When NaLi2PO4 (No. 36) is calculated with r2SCAN meta-GGA, the volume is 10 Å³ per atom. Experiment gives NaLi2PO4 (Pnma) a volume of 10.57 Å³/atom (diffraction). We ran r2SCAN+U+rVV10 on TiVBr6 (No. 1) (remark: the magnetic order is undecided) and found that its net magnetic moment is 0.4 μB per atom. When MgOs (No. 123) is calculated with r2SCAN meta-GGA (remark: the magnetic order is undecided), the net magnetic moment is 0.4 μB per atom. When Ac2Cu2O5 (No. 131) is calculated with r2SCAN meta-GGA, the formation energy is -2.3 eV per atom. We ran r2SCAN+U on Mn4Fe3Nb3O20 (No. 65) and found that its volume is 10 Å³ per atom. When Mn3Co6Ge2Te (No. 71) is calculated with r2SCAN meta-GGA, the net magnetic moment is 1.4 μB per atom. When wurtzstannite CZGeS is calculated with r2SCAN meta-GGA, the electronic permittivity by r2SCAN is 7.70. As measured, Cu2ZnGeS4 (phase not stated) has an electronic permittivity of 6.3 (Sellmeier extrapolation to infinite wavelength, spectroscopic ellipsometry). When CoSn-type RhPb is calculated with r2SCAN meta-GGA, the net magnetic moment is 0.0 μB per atom. When LiSrP (P63/mmc) is calculated with GGA-PBE, the computed least direct gap is 1.46 eV. When BeB2S4 (No. 111) is calculated with HSEsol, the computed band gap is 2.6 eV. When NaAl(SO4)2 (anhydrous sodium alum) (No. 12) is calculated with HSE06 hybrid DFT, the computed band gap is 7.8 eV. We ran r2SCAN meta-GGA on Ca2LuNi9 (R-3m) and found that its volume is 14 Å³ per atom. When LiBPO4F (No. 4) (compare: mixture) is calculated with PBE against the same mixture, the energy in PBE above the mixture of its competing phases is 5 meV per atom. We ran r2SCAN+rVV10 on Li2PtAl (F-43m) and found that its volume is 13 Å³ per atom. In the lab, it shows a volume of 13.47 Å³/atom (diffraction). When Li2CuO2 (dilithium cuprate) (No. 71) is calculated with PBE+D3, the net magnetic moment is 0.0 μB per atom. Experiment gives it a saturation moment per atom of 0.198 μB (single crystal, in a saturating field, 1.45 K, pulsed-field magnetization to 60 T). When Fe8Co3Rh5 (No. 221) is calculated with r2SCAN meta-GGA, the volume is 13 Å³ per atom.